Computed values

[PBE] Ti4B3C [Pm], (001) in-plane biaxial strain of +1.6%: cell volume per atom = 10.5 Å³/atom
[PET-OMat-S (machine-learned potential)] AlGa5N5P [Cm], uniaxially strained by -0.5% along [010]: cell volume per atom = 12.9 Å³/atom
[CHGNet 0.3.0+D3(BJ) (machine-learned potential)] Bi2Te2S [R-3m]: cell volume per atom = 30.4 Å³/atom [expt.: volume 32.29 Å³/atom (diffraction)]
[PBEsol] niobium arsenide [I41md], (001) in-plane biaxial strain of +2%: cell volume per atom = 17.5 Å³/atom [expt.: unstrained NbAs (I41md): volume 17.39 Å³/atom (diffraction)]